Computed values

We ran rVV10 on S5TeZr3 (space group P3m1) (P = 3 GPa) (remark: without LO-TO splitting) and found that its highest zone-center phonon is 339 cm⁻¹.
When CaInPdRu (space group F-43m) is calculated with HSE06 hybrid DFT (remark: without LO-TO splitting), the highest zone-center phonon is 231 cm⁻¹.
We ran r2SCAN meta-GGA on Au2CuHf (space group P4/mmm) (fixed TaAu2Cu cell) (remark: without LO-TO splitting) and found that its highest zone-center phonon is 196 cm⁻¹.
We ran DFT (PBEsol) on BaLaNO (space group R3m) ((10-10) biaxial strain, ε∥ = +1.5%, ε⊥ = 0) (remark: without LO-TO splitting) and found that its highest zone-center phonon is 431 cm⁻¹.
We ran r2SCAN meta-GGA on Al3AsInP3 (space group Pmm2) (P = 1.5 GPa) (remark: without LO-TO splitting) and found that its highest zone-center phonon is 457 cm⁻¹.
When Al3AsPSb (space group C2221) is calculated with PET-OMAD-S (machine-learned potential) (remark: without LO-TO splitting), the highest zone-center phonon is 411 cm⁻¹.
We ran PET-OMat-S (machine-learned potential) on CSi5Y8 (space group I-4) ((001) biaxial strain, ε = +1.2%) (remark: without LO-TO splitting) and found that its highest zone-center phonon is 341 cm⁻¹.
We ran r2SCAN meta-GGA on CoGeMn2 (space group F-43m) (+1.5% [001] uniaxial strain) (remark: without LO-TO splitting) and found that its highest zone-center phonon is 275 cm⁻¹.
When NbRh (space group P4/mmm) ((100) biaxial strain, ε = +1.6%) is calculated with HSE06 hybrid DFT (remark: without LO-TO splitting), the highest zone-center phonon is 209 cm⁻¹.
When SiTi3 (space group I4/mmm) is calculated with PET-OMat-S (machine-learned potential) (remark: without LO-TO splitting), the highest zone-center phonon is 310 cm⁻¹.
We ran PET-OMAD-S (machine-learned potential) on Hg2Mg3S6Zn (space group P3m1) (fixed Cd3Hg2ZnS6 cell) (remark: without LO-TO splitting) and found that its highest zone-center phonon is 366 cm⁻¹.
We ran DFT (PBEsol) on KRhTe2 (space group R-3m) (remark: without LO-TO splitting) and found that its highest zone-center phonon is 202 cm⁻¹.
When L12 TiAl3 (space group Pm-3m) (+1% uniaxial strain along [110]) is calculated with DFT (PBEsol) (remark: without LO-TO splitting), the highest zone-center phonon is 352 cm⁻¹.
We ran DFT (PBEsol) on BaNiSbSn (space group Cmcm) (remark: without LO-TO splitting) and found that its highest zone-center phonon is 215 cm⁻¹.
We ran DFT (PBEsol) on Li6YLuBi4 (space group C2/m) (remark: without LO-TO splitting) and found that its highest zone-center phonon is 389 cm⁻¹.
We ran DFT (PBEsol) on MgV2O6 (space group C2/m) (at 4 GPa) (remark: without LO-TO splitting) and found that its highest zone-center phonon is 928 cm⁻¹. Measurements on MgV2O6 (monoclinic brannerite-type, C2/m) at ambient pressure find a highest zone-centre phonon of 922 cm⁻¹ (powder, 300 K, Raman).
We ran r2SCAN meta-GGA on Cl6NaRbTe (space group P312) (-3.6% [1-100] uniaxial strain) (remark: without LO-TO splitting) and found that its highest zone-center phonon is 278 cm⁻¹.
We ran r2SCAN meta-GGA on pyrochlore lutetium titanate (space group Fd-3m) (remark: without LO-TO splitting) and found that its highest zone-center phonon is 802 cm⁻¹.
We ran HSE06+D3(BJ) on GaNaSTe (space group P-3m1) (fixed InGaSTe cell) (remark: without LO-TO splitting) and found that its highest zone-center phonon is 273 cm⁻¹.
When C4GeSi4Sn (space group I-4) (+1.5% [001] uniaxial strain) is calculated with r2SCAN meta-GGA (remark: without LO-TO splitting), the highest zone-center phonon is 757 cm⁻¹.
When As3GaIn3Sb (space group Cm) is calculated with PET-OMat-S (machine-learned potential) (remark: without LO-TO splitting), the highest zone-center phonon is 229 cm⁻¹.
When HfSe2 (space group I-42d) is calculated with r2SCAN meta-GGA (remark: without LO-TO splitting), the highest zone-center phonon is 241 cm⁻¹.
We ran DFT (PBEsol) on MgHgZn2Te4 (space group I-4) (remark: without LO-TO splitting) and found that its highest zone-center phonon is 248 cm⁻¹.
We ran rVV10 on Ga7InS2Se6 (space group P3m1) (P = 0.5 GPa) (remark: without LO-TO splitting) and found that its highest zone-center phonon is 306 cm⁻¹.